Calculated properties

SiC (C2/m), (100) surface, 19.9 Å film
functional: r2SCAN+D3(BJ)
calculated lowest direct bandgap: 1.003 eV
experiment: bulk SiC (3C, F-43m): smallest direct gap = 6.0 eV (298 K)

GeSb2Te4 (R3m, No. 160)
functional: HSE06
calculated lowest direct bandgap: 0.476 eV

Pb2Si3C5 (C2), (100) surface, 15.0 Å film
functional: HSE06@PBE
calculated lowest direct bandgap: 1.497 eV

Al2NP (11-20) surface (P3m1, No. 156), 6.9 Å slab
functional: HSE06
calculated lowest direct bandgap: 2.399 eV

STeW (P-3m1, No. 164), 2D sheet, 1-layer slab
functional: r²SCAN
calculated lowest direct bandgap: 1.787 eV

CsMgCl3, (11-20) film, about 7 Å thick (on the ordered crystal's own axes)
functional: PBE
calculated lowest direct bandgap: 4.744 eV

O2Zr, (100)-oriented film, thickness of about 9 Å, with substitution of the outermost Zr by Hf
functional: WC
calculated lowest direct bandgap: 3.282 eV

Al5P3Sb2 (I-4m2), (100) surface, 8.1 Å film
functional: PBEsol
calculated lowest direct bandgap: 0.850 eV

BiSb3Se2Te4 (Cm), sheet, 2 layers
functional: PBE0@PBE
calculated lowest direct bandgap: 1.143 eV

KS2Sb (001) surface (C2/c, No. 15), 8.9 Å slab
functional: PBEsol
calculated lowest direct bandgap: 1.103 eV
experiment: bulk KS2Sb (C2/c): band gap = 1.67 eV (polycrystal, 300 K, database entry flagged as not calculated)

InN
functional: HSEsol
calculated lowest direct bandgap: 0.652 eV
experiment: band gap = 0.7 eV (approximate)

WZ InP (11-20) surface, 4.2 Å slab
functional: HSE06@PBE
calculated lowest direct bandgap: 2.703 eV
experiment: InP (P63mc): band gap = 1.42 eV (nanostructure, 300 K, photoluminescence)